[LDA] SnGeSe2 (space group Pmn21), Al substituting for Sn, 12.5% Al: calculated widest gap near the Fermi level = 0.290 eV, calculated gap between filled and empty levels = 0.000 eV
[PBE0] Li2InGaSe4 (space group I-4), neutral In vacancy, 40-atom cell (remark: doubtful): calculated widest gap near the Fermi level = 1.323 eV
[HSE06] W3MoS6Se2 (space group P-6m2): calculated widest gap near the Fermi level = 0.618 eV, calculated gap between filled and empty levels = 0.618 eV
[M08-HX] IrAsTe (space group Pmn21): calculated widest gap near the Fermi level = 2.794 eV, calculated gap between filled and empty levels = 2.794 eV
[revTPSS] TaIrGe (space group F-43m), Co atom occupying an Ir lattice site (Co_Ir), 1 out of 8: calculated widest gap near the Fermi level = 0.982 eV, calculated gap between filled and empty levels = 0.982 eV [measured: undoped TaIrGe (cubic half-Heusler (LiAlSi-type), F-43m): band gap 1.64 eV (ceramic, 300 K, UV-vis diffuse reflectance)]
[sX-LDA] GaAl4As3Sb2 (space group I-4m2): calculated widest gap near the Fermi level = 1.199 eV, calculated gap between filled and empty levels = 1.199 eV
[r2SCANh+SOC] BeZn3S4 (space group I-42m): calculated widest gap near the Fermi level = 4.012 eV, calculated gap between filled and empty levels = 4.012 eV
[AM05] AgCNS (space group Pnnm): calculated widest gap near the Fermi level = 2.235 eV, calculated gap between filled and empty levels = 2.235 eV [measured: AgCNS (C2/c): band gap 3.4 eV (powder, nanostructure, diffuse reflectance)]
[HSE06] chalcopyrite cadmium germanium diphosphide (space group I-42d), Rh atom occupying a Cd lattice site (Rh_Cd), 1 out of 8: calculated widest gap near the Fermi level = 0.367 eV, calculated gap between filled and empty levels = 0.000 eV [measured: undoped CdGeP2 (I-42d): band gap 1.8 eV]
[HISS] BaZrO3 (BZO) (space group I4/mcm), Sr atom occupying a Ba lattice site (Sr_Ba), 1 out of 8: calculated widest gap near the Fermi level = 5.644 eV, calculated gap between filled and empty levels = 5.644 eV [measured: undoped BaZrO3 (cubic perovskite, Pm-3m): band gap 5.3 eV]
[r²SCAN] Ga4Al3Sb7 (space group P1), neutral Al antisite on the Ga site (Al_Ga) (site 2 of 2), 28-atom supercell: calculated widest gap near the Fermi level = 1.085 eV, calculated gap between filled and empty levels = 1.085 eV
[HISS+SOC] BaCaAu2As2 (space group P-3m1), neutral Ba self-interstitial (Ba_i), 24-atom supercell (remark: doubtful: a label or description may not fit the structure that was computed): calculated widest gap near the Fermi level = 0.655 eV, calculated gap between filled and empty levels = 0.655 eV
[r2SCAN+SOC] Cd2GeAs4 (space group Pnma), Al atom occupying an As lattice site (Al_As) (3-fold site), 1 out of 16: calculated widest gap near the Fermi level = 0.355 eV, calculated gap between filled and empty levels = 0.355 eV
[DD-RSH-CAM] Cd2MnSbO6 (space group C2/m) (remark: not the ground state): calculated widest gap near the Fermi level = 3.711 eV, calculated gap between filled and empty levels = 3.711 eV, largest spin moment on one atom = 3.631 μB
[CAM-B3LYP] K3HWOS4 (space group Pmn21), Ta atom occupying a W lattice site (Ta_W), 1 out of 4 (remark: doubtful): calculated widest gap near the Fermi level = 3.327 eV
[HSE06@PBE] In4GaAlP6 (space group P3m1), As atom occupying a P lattice site (As_P) (site 4 of 6), 1 out of 18 (remark: doubtful): calculated widest gap near the Fermi level = 1.419 eV
[MS2] Sr2SiCN4 (space group C2/m): calculated widest gap near the Fermi level = 1.674 eV, calculated gap between filled and empty levels = 1.674 eV
[HISS] CaZnSi2N4 (space group I-4), neutral Si vacancy (site 1 of 2), 40-atom cell: calculated widest gap near the Fermi level = 3.942 eV, calculated gap between filled and empty levels = 3.942 eV
[HSE06] pyrochlore lanthanum stannate, H atom occupying an O lattice site (H_O) (next to 4 La), 1 out of 28: calculated widest gap near the Fermi level = 4.276 eV, calculated gap between filled and empty levels = 0.000 eV [measured: undoped La2Sn2O7 (cubic, Fd-3m): optical gap 3.93 eV (hydrothermal powder, 13 nm crystallites, from absorption edge, UV-vis diffuse reflectance)]
[HSE06] BaV3O8 (space group P21/m), Cl atom occupying an O lattice site (Cl_O) (site 6 of 6), doped with 3.12% chlorine: calculated widest gap near the Fermi level = 2.458 eV, calculated gap between filled and empty levels = 2.458 eV, net spin moment of the cell = 5 μB, largest spin moment on one atom = 0.774 μB
[AM05] delafossite copper indium oxide (space group R-3m): calculated widest gap near the Fermi level = 0.418 eV, calculated gap between filled and empty levels = 0.418 eV
[HSE06] Ga3BP4 (space group Amm2), Ge atom occupying a B lattice site (Ge_B), 1 out of 4: calculated widest gap near the Fermi level = 0.879 eV, calculated gap between filled and empty levels = 0.000 eV
[PBEsol] rocksalt magnesium selenide (space group Fm-3m), Ge atom occupying a Se lattice site (Ge_Se), 1 out of 27: calculated widest gap near the Fermi level = 0.434 eV, calculated gap between filled and empty levels = 0.000 eV [measured: undoped MgSe (zinc blende, F-43m): band gap 4.05 eV (300 K)]
[HSE06] double perovskite strontium aluminum niobate, Rh atom occupying an Al lattice site (Rh_Al), 1 out of 4: calculated widest gap near the Fermi level = 3.945 eV, calculated gap between filled and empty levels = 3.945 eV
[DD-PBE0] Mg2Zn2STe3 (space group Pm), neutral missing Te atom (v_Te) (site 2 of 3), 32-atom supercell: calculated widest gap near the Fermi level = 2.560 eV, calculated gap between filled and empty levels = 2.560 eV
[r²SCAN] Cu2ZnSiSSe3 (space group P1), neutral Cu antisite on the Se site (Cu_Se) (site 2 of 2), 40-atom supercell: calculated widest gap near the Fermi level = 0.676 eV, calculated gap between filled and empty levels = 0.000 eV
[sX-LDA] HfZr2TiO8 (space group P-42m): calculated widest gap near the Fermi level = 5.155 eV, calculated gap between filled and empty levels = 5.155 eV
[CAM-B3LYP] Fr2GeP2 (space group Ibam): calculated widest gap near the Fermi level = 4.277 eV, calculated gap between filled and empty levels = 4.277 eV
[r2SCAN+D3(BJ)-ATM] Y3RuO7 (space group C2221) (remark: not the ground state): calculated widest gap near the Fermi level = 0.907 eV, calculated gap between filled and empty levels = 0.907 eV
[HSEsol] Hf3S3Se2Te, ultrathin sheet: calculated widest gap near the Fermi level = 1.204 eV, calculated gap between filled and empty levels = 1.204 eV
[HSE06] CaZn3F8 (space group Cm), neutral missing F atom (v_F) (site 2 of 8), 36-atom supercell: calculated widest gap near the Fermi level = 4.040 eV, calculated gap between filled and empty levels = 1.224 eV, net spin moment of the cell = 1 μB, largest spin moment on one atom = 0.108 μB
[DD-RSH-CAM] CsAgC2 (space group P42/mmc), As substituting for C, 1 in 16 (remark: doubtful): calculated widest gap near the Fermi level = 2.138 eV